Simulation summary

A nanosheet of BSb was studied in LDA (VWN) (remark: doubtful), where its density of states within about 0.2 eV of the Fermi level equals 0.420 states/eV per atom.
In the lab, LiSbO3 (R-3) shows c = 14.57 Å (powder). Within DFT-PBEsol, LiSbO3 (R-3) is found to have a density of 5.154 g/cm³, a mean distance to the nearest neighbour of 2.004 Å, a lattice constant a of 5.225 Å, a lattice constant c of 14.45 Å and a mean distance from the Li site to its 6 nearest neighbours of 2.241 Å.
Within MACE-MPA-0 (machine-learned potential), PdPtSn2 (Pmn21) is found to have a lowest optical phonon at the zone centre (negative if imaginary) of 48.81 cm⁻¹.
AgInClBr (Amm2) (-1% uniaxial strain along [100]) was studied in rev-vdW-DF2, where its calculated smallest direct gap equals 1.776 eV.